Computed values

Formula & Symmetry & experiment & Functional & Result \\
\hline
Ni2In-type GaPtMn & - & a = 4.331, c = 5.574 Å (300 K, neutron powder diffraction) & optB88-vdW & lattice constant a 4.345 Å; lattice constant c 5.529 Å \\
samarium orthoniobate & C2/c & b = 11.18 Å (powder XRD, on the paper's own axes) & DFT-PBE & lattice constant a 7.338 Å; lattice constant b 11.347 Å; lattice constant c 5.224 Å; cell angle β 132.70 degrees \\
alpha-KNO3 & Pnma & a = 6.431 Å (on the paper's own axes) & RPBE & lattice constant a 7.090 Å; lattice constant b 5.646 Å; lattice constant c 9.503 Å \\
boron nitride & F-43m & a = 3.615 Å (zinc blende, high-pressure form) & r2SCAN+D4 & lattice constant a 3.603 Å \\
bismuth zinc oxyborate & Pba2 & a = 10.823, b = 11.016, c = 4.884 Å (293 K, diffraction, on the paper's own axes) & optB88-vdW & lattice constant a 10.887 Å; lattice constant b 11.017 Å; lattice constant c 4.938 Å \\
tistarite (dititanium trioxide) & - & a = 5.155, c = 13.61 Å (corundum) & DFT-PBE & lattice constant a 5.103 Å; lattice constant c 13.992 Å \\
indium mononitride & - & a = 3.54, c = 5.71 Å (wurtzite) & DFT-r2SCAN & lattice constant a 3.547 Å; lattice constant c 5.723 Å \\
cadmium telluromolybdate & P-42_1m & a = 5.284 Å (tetragonal) & r2SCAN+rVV10 & lattice constant a 5.261 Å; lattice constant c 8.991 Å \\
PtTe & R-3m & a = 3.953, c = 19.794 Å (single crystal, 200 K, single-crystal X-ray diffraction) & rVV10 & lattice constant a 4.049 Å; lattice constant c 20.784 Å \\
KBaB5O9 & P21/c & - & r2SCAN0 & lattice constant a 6.661 Å; lattice constant b 14.465 Å; lattice constant c 8.459 Å; cell angle β 104.56 degrees \\
AlLiSi2O6 & C2/c & a = 9.474, b = 8.39, c = 5.219 Å (powder, 295 K, X-ray diffraction, on the paper's own axes) & BLYP & lattice constant a 9.719 Å; lattice constant b 8.540 Å; lattice constant c 5.305 Å; cell angle β 111.09 degrees \\
AuLa & Pnma & a = 7.605 Å (single crystal, 295 K, single-crystal X-ray diffraction, on the paper's own axes) & LAK & lattice constant a 7.769 Å; lattice constant b 5.015 Å; lattice constant c 6.061 Å \\